[PBEsol ΔSCF, scaled to measurement] BaY2SiO3N2 [I4cm]: estimated E_abs (Ce³⁺, lowest 4f→5d) = 2.40 eV
[hybrid DFT (HSE06)] Chevrel-phase MgMo3Se4 [P-1]: calculated direct gap Eg^dir = 2.05 eV, calculated band gap including spin-orbit coupling = 1.90 eV
[DFT (r2SCAN)] Mo7MnGe8Si8 [I4mm]: bulk modulus B = 182 GPa
[DFT (r2SCAN)] CoPt3 [R-3m], (0001) surface: surface formation energy = 1.2 J m-2
[DFT (r2SCAN)] NaLi7V8B18F2 [P3m1]: formation energy per atom = -0.9 eV per atom
[DFT (r2SCAN)] BaCu2GeSe2S2 [P3121]: density = 4.99 g/cc, energy relative to competing phases = 10 meV atom⁻¹, cohesive energy (E_coh) = 3.99 eV per atom
[DFT (r2SCAN)] La3BiO6 [Ia-3]: magnetic moment per atom = 0.0 μB/atom
[DFT (r2SCAN)] Be3WN4 [P63mc]: formation energy per atom = -1.0 eV per atom
[DFT (r2SCAN)] Hf6MnOs5 [Immm], (123) surface, no spin: surface formation energy = 2.9 J m-2
[DFT (r2SCAN)] MoNiPd [Pmmn]: magnetic moment per atom = 0.0 μB/atom
[optB86b-vdW] CuTiSe2 [Pm]: formation energy per atom = -0.7 eV per atom
[DFT (r2SCAN)] Nb6O [P-1]: bulk modulus B = 194 GPa